Compound  Space group  Case  Theory  Remark  Result  observed
C32H16B2Co2O8  P-1  +3.6% uniaxial strain along [100], other dimensions held  DSH  -  computed band-gap energy 4.38 eV  -
Cu₂ZnSiTe₃S  Pc, #7  -  PBEsol+D3(BJ)  -  CBM effective mass 0.13 mₑ  -
Ba4CrCuF12  C2/m  -  HSE06 hybrid DFT  -  maximum local spin moment 2.864 μB  -
Cl  Cmce, #64  +0.75% [100] uniaxial strain  HSE06+D3  -  computed band-gap energy 4.39 eV  -
Cu₂AlRh  Pmm2, #25  (001) plane strained biaxially by -3%, remaining dimensions unchanged  DFT (PBEsol)  -  average DOS within approximately ±0.2 eV of the Fermi level 0.387 states/eV per atom; energy difference ΔE with respect to the unstrained lattice 31.54 meV/atom; mean in-plane stress (negative in compression) -14.28 GPa  -
Ni4Cu5Sn3  P3m1  -  HSE03  -  average DOS within approximately ±0.4 eV of the Fermi level 0.338 states/eV per atom  -
Ge₂Bi₂S₂Te₃  R3m, #160  (0001) biaxial strain, ε = +1.6%  r²SCAN+rVV10  -  a-axis length 4.196 Å; lattice parameter c 50.82 Å; volumetric mass density 6.493 g cm⁻³; mean nearest-neighbour distance 2.843 Å; minimum first-shell distance around S 2.590 Å; d_max from S to its first coordination shell 2.734 Å  -
C6H12Te2  P-1  on the lattice of C6H12Se2  rVV10  -  computed band-gap energy 0.85 eV  -
InNi₂CoSb  P6̄m2, #187  -  OFR2  -  average DOS within approximately ±0.2 eV of the Fermi level 0.890 states/eV per atom  -
CuOF  C2/m, #12  -  r²SCAN+D3(BJ)  -  maximum local spin moment 0.420 μB  -
Pt3Ni3GeSi2  I-4m2  at 4 GPa  r2SCAN meta-GGA  -  relative volume variation -1.945 %  -
UCs₂O₂I₄  C2/m, #12  -  DFT (PBEsol)  -  frequency of the lowest Γ-point optical mode (negative values denote imaginary frequencies) 28.03 cm⁻¹  -
Ni7Sn  Fm-3m  at 3 GPa  DFT (PBEsol)  -  average DOS within approximately ±0.2 eV of the Fermi level 1.405 states/eV per atom; spin polarization near E_F -58.41 %; maximum local spin moment 0.530 μB  -
WSBr2I2  P1  -  MS-B86bl  -  CBM effective mass 1.47 mₑ  -
SrO₂  I4/mmm, #139  +1% [100] uniaxial strain  HSE06 hybrid DFT  -  cell volume per atom 14.0 Å³ per atom  unstrained SrO2 (I4/mmm): volume = 13.76 Å³/atom (diffraction)
TaTiRu3Co3  P-4m2  -  DFT (PBEsol)  -  average DOS within approximately ±0.2 eV of the Fermi level 1.206 states/eV per atom  -
AlB3N4  Cm  -  HLE17  -  CBM effective mass 0.85 mₑ  -
BiCd₂PSe₆  Cmc2₁, #36  -  DFT (PBEsol)  -  volumetric mass density 5.756 g cm⁻³; mean nearest-neighbour distance 2.460 Å; a-axis length 11.13 Å; cell parameter along the b axis 13.70 Å; lattice parameter c 7.101 Å; average distance from the Se site to the atoms in its nearest-neighbour shell 2.612 Å  -
Zn₅Sc₆Si  Cmmm, #65  -  PET-MAD-S 1.6 (machine-learned potential)  -  cell volume per atom 18.3 Å³ per atom  -
OsCoBa₂O₆  P4/mmm, #123  P4/mmm atomic arrangement with 67% mixed pairs  PET-OMat-S (machine-learned potential)  -  cell volume per atom 13.8 Å³ per atom  -
CuPdCa₂P₂  P6̄m2, #187  (0001) plane strained biaxially by +2%, remaining dimensions unchanged  PET-OMAD-S (machine-learned potential)  -  energy difference ΔE with respect to the unstrained lattice 11.49 meV/atom; mean in-plane stress (negative in compression) 4.645 GPa  -
Al6N2P3As  P3m1  +2% biaxial strain in the (0001) plane, other dimensions held  DFT-LDA  -  energy difference ΔE with respect to the unstrained lattice 9.216 meV/atom; mean in-plane stress (negative in compression) 4.255 GPa  -
InNaCs₂F₆  Fm3̄m, #225  -  B1WC  -  computed band-gap energy 7.50 eV  -
chalcopyrite InCuS₂  I4̄2d, #122  under 4.5 GPa pressure  HSE06 hybrid DFT  -  computed lowest direct bandgap 1.481 eV  InCuS2 (tetragonal, I-42d) at ambient pressure: band gap = 1.5 eV (direct)
RuPu  Pm3̄m, #221  +0.8% [110] uniaxial strain  r2SCAN meta-GGA  doubtful; without LO-TO splitting  ω_max(Γ) 130 cm⁻¹  -
C₁₆H₄Cl₄N₄  P1̄, #2  -  r²SCAN+D3(BJ)-ATM  -  cell volume per atom 12.7 Å³ per atom  volume = 12.89 Å³/atom (296 K, diffraction)
SnK₂As₂  Ibam, #72  +0.8% [010] uniaxial strain  HSE06 hybrid DFT  -  cell volume per atom 34.3 Å³ per atom  -
B2 IrAl  Pm-3m  +0.75% biaxial strain in the (111) plane  optB88-vdW  doubtful  average DOS within approximately ±0.2 eV of the Fermi level 0.402 states/eV per atom; average Fermi velocity 3.653 10⁵ m/s  -
Ga₂BeTe₄  I4̄, #82  (001) biaxial strain, ε = +1%  DFT-LDA  -  orientationally averaged effective hole mass (harmonic average) 0.232 mₑ  -
VFeCoAg  Pmmm  -  PBEsol+SOC  doubtful  average DOS within approximately ±0.2 eV of the Fermi level 0.856 states/eV per atom; maximum local spin moment 1.748 μB; largest orbital moment magnitude on any atom 0.050 μB  -
NiSi  Pmmn  -  vdW-DF-cx  -  average DOS within approximately ±0.2 eV of the Fermi level 0.276 states/eV per atom; average Fermi velocity 5.869 10⁵ m/s  -
GaRuPdHf  F4̄3m, #216  constrained to the HfPdNiGa lattice  HSE06 hybrid DFT  -  average DOS within approximately ±0.2 eV of the Fermi level 0.541 states/eV per atom; average Fermi velocity 5.158 10⁵ m/s; c11 161.8 GPa; c12 252.8 GPa; c44 95.27 GPa  -